{"compound": "W2N3", "space_group": "P31, trigonal", "method": "HSE06 hybrid DFT", "calculated bandgap [eV]": 0.00}
{"compound": "Mg2SnO4", "space_group": "P4122", "method": "HSE06 hybrid DFT", "calculated bandgap [eV]": 4.75}
{"compound": "Ta5W4Al", "space_group": "P4/mmm, tetragonal", "method": "r2SCAN meta-GGA", "calculated bandgap [eV]": 0.00}
{"compound": "CsEuBr3", "space_group": "Pnma, orthorhombic", "method": "HSE06 hybrid DFT", "calculated bandgap [eV]": 3.32, "lab value": "optical gap 2.9 eV (powder, diffuse reflectance)"}
{"compound": "Ba6Mg7F26", "space_group": "Immm, orthorhombic", "method": "HSE06 hybrid DFT", "calculated bandgap [eV]": 9.32}
{"compound": "C4H26B14N4O26", "space_group": "P-1, triclinic", "method": "HSE06 hybrid DFT", "calculated bandgap [eV]": 7.62}
{"compound": "LiBa5GaN3F5", "space_group": "Pnma, orthorhombic", "method": "HSE06 hybrid DFT", "calculated bandgap [eV]": 2.29}
{"compound": "NaTl3Ce2S6", "space_group": "C2/m, monoclinic", "method": "r2SCAN+rVV10", "calculated bandgap [eV]": 0.86}
{"compound": "Sc2HfPt2", "space_group": "P4/mbm, tetragonal", "method": "r2SCAN meta-GGA", "calculated bandgap [eV]": 0.00}
{"compound": "BaCr2S4", "space_group": "Pmmn, orthorhombic", "method": "HSE06 hybrid DFT", "calculated bandgap [eV]": 2.48}
{"compound": "CeYS2", "space_group": "R-3m", "method": "HSE06 hybrid DFT", "calculated bandgap [eV]": 0.00}
{"compound": "MnRuRhSi", "space_group": "F-43m, cubic", "method": "r2SCAN meta-GGA", "calculated bandgap [eV]": 0.00}
{"compound": "LaY5S6", "space_group": "C2/m, monoclinic", "method": "r2SCAN meta-GGA", "calculated bandgap [eV]": 0.00}
{"compound": "K4HF3", "space_group": "Pm-3m, cubic", "method": "HSE06 hybrid DFT", "calculated bandgap [eV]": 5.48}
{"compound": "Rb2CaCuF6", "space_group": "P4/mmm, tetragonal", "method": "r2SCAN meta-GGA", "calculated bandgap [eV]": 0.88}
{"compound": "La4NBrCl4", "space_group": "C2/m, monoclinic", "method": "r2SCAN+rVV10", "calculated bandgap [eV]": 0.00}